DFT results

* AgLa₂Si₃ (111) (Fmmm, #69): RPBE (remark: on (111), next to Ag, La and Si) energy of N2's fragments side by side in RPBE -0.56 eV
* orthorhombic MnS₄Sb₂: r²SCAN+rVV10 volume 22.3 Å³ per atom [expt.: volume = 22.45 Å³/atom (diffraction)]
* BN4S4F3 (P21/c): r²SCAN+rVV10 volume 15.3 Å³ per atom [expt.: volume = 16.53 Å³/atom (diffraction)]
* ErAgTe2 (P-421m), (001) surface: r²SCAN (remark: 4f levels left out) ionization potential 5.32 eV
* Ag₂Ba₂HfSe₅ (C2/m, #12): a fit to the RPA's screening (on r²SCAN's bands) inverse range of the screening 1.25 Å⁻¹
* Ag₃O₄V (C2/c, #15): r²SCAN (remark: no self-trapped carrier was found) electron self-trapping energy 0.00 eV
* Li₅O₄Sc (Pbca, #61): r²SCAN volume 10.0 Å³ per atom
* Ti10Ga3Sb3 (P-62m), (10-10) surface: r²SCAN work function 4.40 eV
* Zn2GeO4 (Pnma): HSE06 with spin-orbit coupling where it matters, at 300 K density-of-states mass of the electrons in HSE06 0.33 mₑ
* Au₂CoO₅ (011̄) (P1̄, #2): r²SCAN surface energy 0.44 J/m²
* NPtTi₃ (011̄2) (R3̄c, #167), slab: large: r²SCAN adsorption energy of F by r2SCAN -2.632 eV
* NdP₂Rh₂ (P4/nmm, #129): r²SCAN volume 16.5 Å³ per atom
* Ti4SiC3 (P63/mmc), no spin: r²SCAN formation energy -0.94 eV per atom
* Pd₃S₂Sb₂ (C2/m, #12): r²SCAN net magnetic moment 0.00 μB per atom
* FeLiO₁₀Si₄ (P2/c, #13): r²SCAN+U volume 13.9 Å³ per atom
* Al₄HoNi (Cmcm, #63): r²SCAN volume 16.9 Å³ per atom
* As₂Co₂O₈Sr (P1̄, #2): r²SCAN+U formation energy -1.84 eV per atom
* GaO₆TaTi (P4₂nm, #102): G0W0 from r²SCAN (with r²SCAN's spin-orbit coupling added) calculated least direct gap by G0W0 with spin-orbit coupling 3.75 eV, calculated excess of the least direct gap over the band gap by G0W0 with spin-orbit coupling 0.00 eV
* Ti4MoC4 (I4/m), (001) surface: r²SCAN adsorption energy of F by r2SCAN -1.759 eV
* LiSn3 (Pm-3m): r²SCAN+rVV10 formation energy -0.09 eV per atom
* FeB-type GeZr (001), slab: large: RPBE adsorption energy of H by RPBE -0.013 eV
* Al₆Co (C2/c, #15): r²SCAN net magnetic moment 0.00 μB per atom
* stannite-type Ag₂GeS₄Zn: r²SCAN density 4.67 g/cm³, energy above competing phases 30 meV/atom, cohesive energy 3.32 eV/atom [expt.: Ag2GeS4Zn (tetragonal): density = 4.6799 g/cm³ (calculated from X-ray cell)]
* Er2GaAl3 (R-3m), (10-11) surface: r²SCAN surface energy 1.39 J/m²